MnPdF4 (space group Cmmm), no spin
functional: PBEsol
a-axis lattice constant: 7.411 angstrom
b-axis lattice constant: 7.800 angstrom
c: 2.650 angstrom
mass density: 5.146 g/cm^3
average nearest-neighbor distance: 1.930 angstrom

La2FeAlO6 (space group P4/mmm)
functional: RPBE
remark: doubtful: it includes the strain energy of another functional's geometry
formation enthalpy: -2.52 eV per atom

cubic cesium tin(IV) bromide
functional: LDA
remark: without LO-TO splitting
ω_max(Γ): 214 1/cm
measured: highest zone-centre phonon = 222 cm⁻¹ (298 K, nu3 (t1u) mode)

HgZn₄S₃Se₂ (space group No. 8), +2% biaxial strain in the (0001) plane
functional: HSE06@PBE
theoretical energy band gap: 1.17 eV

CuAl₅S₈ thiospinel
functional: PBE
volume per atom: 18.0 Å3/atom

Ti₂Si₃C₅ (space group No. 156), +1.6% uniaxial strain along [1-100]
functional: MACE-MPA-0 (machine-learned potential)
volume per atom: 11.7 Å3/atom

Ga₂CS (space group No. 160)
functional: PBE
remark: without LO-TO splitting
ω_max(Γ): 598 1/cm

MgHgI₄ (space group No. 115), +0.75% biaxial strain in the (001) plane
functional: HSE06@PBE
theoretical energy band gap: 2.67 eV

CdHg₅S₆ (space group No. 6), -1.5% biaxial strain in the (001) plane
functional: PBE
a-axis lattice constant: 7.211 angstrom
b-axis lattice constant: 4.169 angstrom
c: 10.49 angstrom
mass density: 6.886 g/cm^3
average nearest-neighbor distance: 2.569 angstrom
shortest Hg nearest-neighbour distance: 2.574 angstrom

Ag₄CuAl₅ (space group No. 187), -1.5% uniaxial strain along [0001]
functional: PET-MAD-S 1.6 (machine-learned potential)
volume per atom: 15.9 Å3/atom

SiGe (space group No. 40), -1.6% uniaxial strain along [100]
functional: Tersoff (force field)
lowest zone-center optical phonon frequency (negative if imaginary): 126.2 1/cm

Pb₂SnTiO₆ (space group No. 160)
functional: PBE
remark: doubtful: it includes the strain energy of another functional's geometry
relative energy E_rel (reference: Pmm2 structure): 1.51 meV atom⁻¹

FePtB2 (space group Amm2)
functional: PW91
electronic DOS in a window of about ±0.2 eV centered on the Fermi energy: 0.389 states/eV per atom
⟨vF⟩: 3.517 10⁵ m/s
spin polarization near the Fermi level: -11.65 %
largest on-site spin moment: 1.331 Bohr magnetons

La₂S₂Se (space group No. 164)
functional: PBE+D3(BJ)
remark: doubtful
directional harmonic mean hole mass ⟨1/mh*⟩⁻¹: 1.742 m₀

In₂PN (space group No. 115)
functional: PBEsol
formation enthalpy: 0.03 eV per atom

cubic aluminium arsenide, +0.8% biaxial strain in the (110) plane
functional: PBEsol
directional harmonic mean hole mass ⟨1/mh*⟩⁻¹: 0.227 m₀

HfPtS2Se2 (space group Pm), +4.5% shear strain between [010] and [100]
functional: r2SCAN+rVV10
theoretical energy band gap: 0.79 eV

Ti2Cl3I3 (space group Pm)
functional: PBE+D3(BJ)
a-axis lattice constant: 6.343 angstrom
b-axis lattice constant: 5.933 angstrom
c: 6.985 angstrom
mass density: 4.105 g/cm^3
average nearest-neighbor distance: 2.539 angstrom
angle β between the conventional lattice vectors a and c: 116.2 deg

rutile molybdenum(IV) oxide (space group No. 136)
functional: PBEsol
volume per atom: 11.2 Å3/atom
measured: volume = 11.02 Å³/atom (diffraction)

InGaAsP (space group No. 160)
functional: LDA
formation enthalpy: -0.23 eV per atom

VTaSi2 (space group Pmmm), at 20 GPa
functional: r²SCAN
electronic DOS in a window of about ±0.2 eV centered on the Fermi energy: 0.530 states/eV per atom

GeInSb₃Te₇ (space group No. 156)
functional: LDA
volume per atom: 29.9 Å3/atom

inverse perovskite Sc₃InN, +0.5% biaxial strain in the (001) plane
functional: PBEsol
volume per atom: 17.4 Å3/atom
measured: unstrained Sc3InN (Pm-3m): volume = 17.60 Å³/atom (diffraction)

Li₂SnMoO₆ (space group No. 148)
functional: LDA
a-axis lattice constant: 5.040 angstrom
c: 13.90 angstrom
mass density: 5.288 g/cm^3
average nearest-neighbor distance: 1.919 angstrom
shortest O nearest-neighbour distance: 1.901 angstrom
maximum first-shell bond length around oxygen: 2.044 angstrom

aragonite-type strontium carbonate
functional: PBE
electron effective mass: 1.05 m₀

Co₂Ni₆Si₃Ge (space group No. 156), at 15 GPa
functional: rSCAN
volume per atom: 10.2 Å3/atom

Cu₃Te₂ (space group No. 99), +3% biaxial strain in the (001) plane
functional: PBEsol
(001) out-of-plane strain: -2.788 %

mu-Nb6Co7 (space group R-3m), +2% biaxial strain in the (0001) plane
functional: PBEsol
a-axis lattice constant: 4.904 angstrom
c: 25.31 angstrom
mass density: 9.166 g/cm^3
average nearest-neighbor distance: 2.492 angstrom
shortest Nb nearest-neighbour distance: 2.578 angstrom
maximum first-shell bond length around niobium: 3.120 angstrom

B₂NP (space group No. 160)
functional: r2SCAN0
theoretical Eg^dir: 3.166 eV

HfTe2 (space group P-3m1), -1% biaxial strain in the (0001) plane
functional: PBE+D3(BJ)
theoretical energy band gap: 0.00 eV

ScPb2TaO6 (space group Pmm2), -0.5% biaxial strain in the (001) plane
functional: HSE06
theoretical Eg^dir: 3.778 eV

LuLa₄Sc₃Si₄ (space group No. 12), +1% uniaxial strain along [001]
functional: PBEsol
maximum first-shell bond length around scandium: 3.080 angstrom
mean transverse normal strain: -0.182 %